DFT results

## TaCl4 in C2/m
SCAN results
volume: 25 Å³/atom
expt.: volume 24.57 Å³/atom (diffraction)